DFT (PBEsol) predicts that triclinic Zn2Hg2SeS3 (space group P1, #1) (constrained to the Zn2Cd2SeS3 lattice) has a theoretical smallest direct gap of 0.347 eV.

vdW-DF3-opt2 predicts that tetragonal CsRbH2Cl4 (space group I422, #97) has a theoretical smallest direct gap of 5.254 eV.

hybrid DFT (HSE06) gives tetragonal Ga4P2AsSb (space group I-4, #82) a theoretical smallest direct gap of 1.496 eV.

hybrid DFT (HSE06) predicts that tetragonal Mg2Zn2SeTe3 (space group P-4m2, #115) (constrained to the Cd2Zn2SeTe3 lattice) has a theoretical smallest direct gap of 2.436 eV.

r2SCAN+D3(BJ) predicts that cubic BP (-3.6% biaxial (111) strain at constant perpendicular cell length) has a theoretical smallest direct gap of 3.098 eV. Experiment gives BP (F-43m) a smallest direct gap of 4.25 eV (film, photo- and electroreflectance).

DD-r2SCANH gives rhombohedral LiF3 (space group R-3m, #166) a theoretical smallest direct gap of 7.285 eV.

optPBE-vdW gives trigonal RbAlAsH (space group P3m1, #156) a theoretical smallest direct gap of 1.888 eV.

HSE06+D3(BJ) gives triclinic PtS2Cl6 (space group P-1, #2) (under 8 GPa pressure) a theoretical smallest direct gap of 2.933 eV.

HSEsol gives orthorhombic SnSiGe2 (space group Pmm2, #25) (under 1.5 GPa pressure) a theoretical smallest direct gap of 0.616 eV.

HSE06+D3(BJ) predicts that trigonal GaAsSiTe (space group P3m1, #156) has a theoretical smallest direct gap of 0.627 eV and a hole mass (harmonic mean over directions) of 0.192 m_e.

hybrid DFT (HSE06) gives orthorhombic Hf2N2Se (space group Immm, #71) (constrained to the Hf2N2S lattice) a theoretical smallest direct gap of 2.945 eV.

PBEsol+D3(BJ) gives orthorhombic BaTeI (space group Immm, #71) a theoretical smallest direct gap of 0.765 eV.

DD-r2SCANH predicts that rhombohedral LaAuO2 (space group R-3m, #166) has a theoretical smallest direct gap of 4.462 eV.

hybrid DFT (HSE06) gives tetragonal Mg5Se2Te3 (space group I-4m2, #119) a theoretical smallest direct gap of 3.049 eV, a shear modulus (Hill average) of 14.67 GPa, a Young's modulus (Hill average) of 39.33 GPa, an elastic constant C11 of 65.81 GPa, an elastic constant C12 of 24.11 GPa and an elastic constant C13 of 35.49 GPa.

TM gives rhombohedral ScIn3AlN5 (space group R3m, #160) ([1-100] axis strained uniaxially by +2%) a theoretical smallest direct gap of 0.449 eV.

HSE12s gives cubic NaAgTe (space group F-43m, #216) a theoretical smallest direct gap of 1.504 eV.

DFT (LDA) predicts that rhombohedral Ga3Al2As5 (space group R3m, #160) has a theoretical smallest direct gap of 0.606 eV. Measurements on Al0.40Ga0.60As (alloy, F-43m) find a band gap of 1.92 eV (film, 296 K, band-edge photoluminescence peak energy, composition by AES).

hybrid DFT (HSE06) predicts that tetragonal Cu2InAlTe4 (space group I-42m, #121) has a theoretical smallest direct gap of 1.154 eV.

DFT (r2SCAN) gives rhombohedral CsSbCl6 (space group R-3, #148) a theoretical smallest direct gap of 2.555 eV.

HSE12s gives rhombohedral LaLiSTe (space group R-3m, #166) (biaxially strained by -0.75% in the (10-10) plane) a theoretical smallest direct gap of 3.206 eV, an energy relative to the unstrained cell of 0.674 meV/atom and a mean in-plane stress, positive in tension of -0.524 GPa.

hybrid DFT (HSE06) gives TiO2-II (space group Pbcn) (-1.2% uniaxial strain along [010]) a theoretical smallest direct gap of 4.260 eV. Measurements on unstrained TiO2 (anatase, I41/amd) find a smallest direct gap of 3.5 eV.

RS-DDH gives Ar (space group Pm-3n) a theoretical smallest direct gap of 13.94 eV. Experimentally, Ar (fcc, Fm-3m) has a band gap of 14.2 eV.

GAM gives Lu3Y2GaN6 (space group P-6m2) a theoretical smallest direct gap of 1.277 eV.

hybrid DFT (HSE06) predicts that AuScS2 (space group R-3m) (on the lattice of AuAlS2) has a theoretical smallest direct gap of 2.539 eV.

hybrid DFT (HSE06) gives monoclinic RbSiH2 (space group C2, #5) a theoretical smallest direct gap of 3.036 eV.

hybrid DFT (HSE06) predicts that trigonal RaSr2Se3 (space group P-3m1, #164) (biaxially strained by -1% in the (11-20) plane) has a theoretical smallest direct gap of 3.356 eV.

hybrid DFT (HSE06) predicts that tetragonal Cs2PdH4 (space group P42/mnm, #136) (ε = +3.6% along [001], all other strain components zero) has a theoretical smallest direct gap of 4.137 eV.

hybrid DFT (HSE06) gives tetragonal RbLiWO4 (space group I-4, #82) ([001] axis strained uniaxially by -2.4%) a theoretical smallest direct gap of 6.445 eV.

GW (G0W0 from r2SCAN) predicts that trigonal Ca2Al2Se5 (space group P-3m1, #164) has a theoretical smallest direct gap of 2.403 eV.

PBE0 predicts that rhombohedral InAl5N4As2 (space group R3, #146) (biaxially strained by +2.4% in the (0001) plane) has a theoretical smallest direct gap of 2.932 eV.

hybrid DFT (HSE06) gives rhombohedral Pb3GeO6 (space group R-3, #148) a theoretical smallest direct gap of 2.080 eV.

r2SCAN+D4 gives BaSrS2O6 (space group R-3) (on the lattice of BaSrSe2O6) a theoretical smallest direct gap of 4.977 eV.